Calculated properties

Compound, Symmetry, Case, Method, Remark, Result, measured
Nb2AsP, Pc, +1.8% shear strain between [100] and [010], DFT (PBEsol), without LO-TO splitting, ω_max(Γ) 374 cm-1, -
TlCs4Cl5, I4, -2.4% uniaxial strain along [100], DFT (PBEsol), -, static dielectric constant ε0 8.5, -
AuVNb2, Ama2, on the lattice of Nb2VRh, r2SCAN meta-GGA, -, magnetic moment per atom 0.32 μ_B/atom, -
Al2In2N3As, Pmm2, -, r2SCAN meta-GGA, -, lowest zone-center optical phonon frequency (negative if imaginary) 73.51 cm-1, -
CdCu2O4, I4_1/amd, -, DFT (PBEsol), -, lowest zone-center optical phonon frequency (negative if imaginary) 40.61 cm-1, -
InZnMg, F-43m, on the lattice of MgAuIn, PET-OMat-S (machine-learned potential), without LO-TO splitting, ω_max(Γ) 181 cm-1, -
HfTiTa2Ge2, P4mm, -, HSE06 hybrid DFT, -, computed band gap Eg 0.00 eV, -
cubic perovskite BaSiO3, -, -, r2SCAN meta-GGA, -, CBM effective mass 0.25 m_e, -
GaAg2CaS4, I-42m, on the lattice of SrAg2GaS4, HSE06 hybrid DFT, -, computed band gap Eg 0.00 eV, -
GaLuCaSi, Amm2, -, DFT-LDA, doubtful, mean Fermi speed 2.999 10⁵ m/s, -
Cu2ZnAu3Ni6, C2/m, -, PBEsol+DMFT, -, computed band gap Eg 0.00 eV, -
BaSrAgAuO4, P-1, -, DFT (PBEsol), -, bulk modulus 85 GPa, -
ZnCd3STe3, R3m, -, PET-OMAD-S (machine-learned potential), without LO-TO splitting, ω_max(Γ) 267 cm-1, -
Tl2HSCl, P4mm, -, DFT (PBEsol), doubtful: two programs disagree under PBEsol, directionally averaged long-wavelength refractive index 2.592, -
InAu2Cu, P4/mmm, -, DFT (PBEsol), -, E_f -0.09 eV atom⁻¹, -
Pt2LaCaAs2, P-3m1, -, r2SCAN meta-GGA, -, E_f -1.32 eV atom⁻¹, -
RuB, P-6m2, -, DFT (PBEsol), -, "N(E) within ~0.2 eV of EF 0.271 states/eV per atom; mean Fermi speed 6.712 10⁵ m/s; direction-averaged ωp 5.880 eV; ħω_p,ab 6.702 eV; unscreened plasma frequency along c 3.725 eV; directionally averaged resistivity–mean free path product 10.43 10⁻¹⁶ Ω m²", -
ordered AlP0.75As0.25, P-4m2, +1% biaxial strain in the (001) plane, DFT (PBEsol), -, computed min. direct gap 1.296 eV, -
LaHfNbO6, P-31c, -, r2SCAN meta-GGA, -, E_f -3.48 eV atom⁻¹, -
FeLuO3, R-3c, -, r2SCAN meta-GGA, -, N(E) within ~0.4 eV of EF 0.145 states/eV per atom; spin polarization near the Fermi level -20.70 %; highest spin moment of any atom 4.073 μ_B, "FeLuO3 (P63cm): ordered moment = 2.84 μB (for Fe, at 6 K, by neutron diffraction, on a bulk sol-gel sample)"
GaRu2Cr, Fm-3m, -, DFT (PBEsol), without LO-TO splitting, ω_max(Γ) 241 cm-1, -
antifluorite Li2Te, Fm-3m, "-1.5% biaxial strain in the (001) plane, other dimensions held", SevenNet-0 (machine-learned potential), -, lowest zone-center optical phonon frequency (negative if imaginary) 219.7 cm-1, -
MgSiO3, Ibam, -, RS-DDH, -, computed band gap Eg 8.51 eV, "MgSiO3 (enstatite, Pbca): band gap = 8.8 eV (300 K, normal-incidence specular reflectance)"
Ti3VC2N2, Cmmm, -, MACE-MPA-0 (machine-learned potential), without LO-TO splitting, ω_max(Γ) 702 cm-1, -
CrMo, Fd-3m, on the lattice of VMo, SCAN, -, highest spin moment of any atom 0.000 μ_B, -
ordered WSe1.25Te0.75, P3m1, +3% uniaxial strain along [1-100], rVV10, -, computed min. direct gap 0.366 eV, -
Bi2TmO4I, P4/mmm, -, HSEsol, -, mean atomic volume 17.6 Å3/atom, volume = 18.01 Å³/atom (diffraction)
AlGa5P4As2, P3m1, -, r2SCAN meta-GGA, -, E_f -0.35 eV atom⁻¹, -
Ni5Nb, Cmmm, -, r2SCAN meta-GGA, -, N(E) within ~0.2 eV of EF 0.837 states/eV per atom, -
V3Te2, I4/mmm, -, rVV10, -, E_f -0.13 eV atom⁻¹, -
YLaAl4, F-43m, -, PET-OMat-S (machine-learned potential), -, E_f -0.50 eV atom⁻¹, -
Cu3Y3SiGe2, P-62m, -, PET-OMat-S (machine-learned potential), -, bulk modulus 92 GPa, -